Calculated properties

HfTe5 in Cmcm; vdW-DF3-opt2; theoretical Eg 0.00 eV; vs observed: band gap = 0.03 eV (single crystal, 185 K, ARPES)
TbHBr2 in P6_3/mmc; r2SCAN (remark: 4f levels left out); theoretical Eg 4.20 eV
Sc2GeTe4 in I-42d; HSE06; theoretical Eg 0.68 eV
ULi4O5 in I4/m; HSE06; theoretical Eg 4.04 eV
Sb4Se3 in Pnma; HSE06; theoretical Eg 1.83 eV
tetragonal spinel Mn2CdO4; r2SCAN; theoretical Eg 1.24 eV
GaAcO3 in Pm-3m; HSE06; theoretical Eg 4.91 eV
Zn2SrAs2 in P-3m1; HSE06; theoretical Eg 1.19 eV
CdTe; r²SCANh; theoretical Eg 1.65 eV; vs observed: band gap = 1.45 eV (cubic)
Gd2Ti2O5Te2 in I4/mmm; HSE06; theoretical Eg 0.06 eV
ZnNa2GeO4 in Pc; TASK; theoretical Eg 4.79 eV
chalcopyrite CdSiAs2 in I-42d; evGW0; theoretical Eg 1.55 eV; vs observed: band gap = 1.55 eV (chalcopyrite, at Γ)
Fe6NbGe6 in P6/mmm; r2SCAN; theoretical Eg 0.00 eV
r-BS in R-3m; HSE06; theoretical Eg 2.94 eV; vs observed: band gap = 3.1 eV (rhombohedral layered r-BS, powder, 300 K, UV-visible absorption spectroscopy)
cation-ordered rock-salt NbLi3O4; HSE06; theoretical Eg 5.65 eV
MoMg3O6 in R3; HSE06; theoretical Eg 3.99 eV